Calculated properties

| crystal | space group | case | method | remark | result | expt. |
|---|---|---|---|---|---|---|
| rhombohedral MnPtF6 | R-3 | +3% uniaxial deformation along [11-20], cell otherwise fixed | AM05 | - | calculated band gap 1.50 eV | - |
| cubic InNbO4 | F-43m | - | DD-RSH-CAM | - | calculated direct band gap 8.982 eV | - |
| cubic Pd3Ga | Pm-3m | - | PBEsol | - | N(E) within ~0.2 eV of EF 0.898 states/eV per atom; mean Fermi velocity ⟨vF⟩ 3.264 10⁵ m/s | - |
| VZrCrRu | P4mm | - | r2SCAN | doubtful | lowest ω_opt(Γ) (< 0 if imaginary) 129.6 cm⁻¹ | - |
| orthorhombic MgCd3STe3 | Amm2 | - | PBEsol | - | formation energy from the elements -0.53 eV per atom | - |
| monoclinic MgZn5CdTe7 | Cm | - | r2SCAN | without LO-TO splitting | ω_max(Γ) 262 cm⁻¹ | - |
| triclinic MgBeSn2P2As2 | P1 | - | LDA | doubtful: it includes the strain energy of another functional's geometry | formation energy from the elements -0.22 eV per atom | - |
| rhombohedral ordered MgS0.5Te0.5 | R3m | - | r2SCAN | - | cell volume per atom 27.9 Å^3/atom | - |
| BaCu2Al | R-3m | +1.5% uniaxial strain along [0001] | PBEsol | - | lowest ω_opt(Γ) (< 0 if imaginary) 54.18 cm⁻¹ | - |
| monoclinic B8P5Sb3 | Pm | - | LDA | doubtful: it includes the strain energy of another functional's geometry | formation energy from the elements -0.03 eV per atom | - |
| Ta4Zr2C3 | P31m | - | SevenNet-l3i5 (machine-learned potential) | - | lowest ω_opt(Γ) (< 0 if imaginary) 121.8 cm⁻¹ | - |
| trigonal RhCu4Al3 | P3m1 | - | HSE06 | - | N(E) within ~0.2 eV of EF 0.252 states/eV per atom | - |
| tetragonal AlP | P4_2/mnm | +3% biaxial strain in (100), no Poisson relaxation | evGW@r2SCAN | - | calculated direct band gap 2.784 eV | unstrained AlP (zincblende, F-43m): smallest direct gap = 3.62 eV (300 K, excitonic gap, photoluminescence) |
| tetragonal VPt | P4/mmm | - | PBEsol+D3(BJ)-ATM | - | N(E) within ~0.2 eV of EF 0.656 states/eV per atom; mean Fermi velocity ⟨vF⟩ 4.787 10⁵ m/s | - |
| orthorhombic CaGe | Cmcm | - | AM05 | - | N(E) within ~0.2 eV of EF 0.456 states/eV per atom; mean Fermi velocity ⟨vF⟩ 4.070 10⁵ m/s | - |
| monoclinic PbHfO3 | C2/m | - | HSE06 | - | cell volume per atom 15.3 Å^3/atom | PbHfO3 (Pbam): volume = 13.97 Å³/atom (diffraction) |
| Be2Si2PBi3 | C2 | - | HSE06 | - | formation energy from the elements 0.14 eV per atom | - |
| orthorhombic CdZrZnSn | Pmmm | - | r2SCAN | - | formation energy from the elements -0.28 eV per atom | - |
| monoclinic Sc4InGaN6 | P2/m | - | r2SCAN | doubtful | reciprocal of the direction-averaged inverse hole effective mass 0.429 m₀ | - |
| tetragonal TaAsO5 | P4/nmm | -3.6% uniaxial deformation along [110], cell otherwise fixed | PBEsol | - | static dielectric constant 16.7 | - |
| rhombohedral NaSbTe2 | R-3m | - | HSE06 | - | calculated direct band gap 1.528 eV | NaSbTe2 (alloy, Fm-3m): band gap = 0.47 eV |
| rhombohedral BaPd2Si | R-3m | - | PBEsol | - | formation energy from the elements -0.70 eV per atom | - |
| rhombohedral MgCd4SSe4 | R3m | at the lattice parameters of MgZn4SSe4 | PET-OMAD-S (machine-learned potential) | - | lowest ω_opt(Γ) (< 0 if imaginary) -35.63 cm⁻¹ | - |
| Ag2ZnSiSe2S2 | C2 | - | PBEsol | - | formation energy from the elements -0.43 eV per atom | - |